PtSe (space group Fm-3m), on the lattice of PdSe
functional: GGA-PBE
elastic stiffness constant C44: 12.97 GPa
Poisson's ratio (Voigt–Reuss–Hill average): 0.381

diamond cubic Si (space group Fd-3m)
functional: DFT-LDA
volume: 19.6 Å^3/atom
measured: volume = 20.02 Å³/atom (diffraction)

KBiZr2O6 (space group C2/m), +1.5% biaxial strain in the (010) plane, other dimensions held
functional: r²SCAN
theoretical bandgap: 3.25 eV

Ga2PAs (space group P3m1), +0.8% biaxial strain in the (0001) plane
functional: MACE-MPA-0+D3(BJ) (machine-learned potential)
volume: 21.9 Å^3/atom

MnVSi2 (space group P21), -2.4% uniaxial strain along [010]
functional: GGA-PBEsol
theoretical bandgap: 0.00 eV

Pb2ZrTiO6 (space group Pmm2), +2% uniaxial strain along [001], other dimensions held
functional: GGA-PBE
mean distance to the closest neighbouring atom: 2.043 Å
shortest Pb nearest-neighbour distance: 2.485 Å
maximum distance from Pb to its first-shell neighbors: 2.552 Å

NiAs-type ZrTe (space group P63/mmc)
functional: DFT-LDA
remark: doubtful
average band velocity magnitude at E_F: 3.392 10⁵ m/s

W4Ta3 (space group C2/m)
functional: MACE-MPA-0 (machine-learned potential)
lowest Γ-point phonon frequency excluding acoustic modes (imaginary reported as negative): 131.8 cm^-1

Co3NiSi4 (space group R3), +2.4% uniaxial strain along [0001]
functional: GFN1-xTB (tight binding)
volume: 11.8 Å^3/atom

3C-SiC (space group F-43m)
functional: GGA-PBE
effective mass of electrons: 0.29 m₀
measured: electron mass = 0.31 m_e (zincblende)

HfZr3O8 (space group C222)
functional: r²SCAN
theoretical smallest direct gap: 4.583 eV

Cr2TiS4 (space group C2/m), +2% uniaxial strain along [001]
functional: GGA-PBEsol
a-axis length: 12.56 Å
b-axis lattice constant: 3.366 Å
unit-cell parameter c: 6.102 Å
D_calc: 4.118 g cm⁻³
mean distance to the closest neighbouring atom: 2.368 Å
shortest S nearest-neighbour distance: 2.327 Å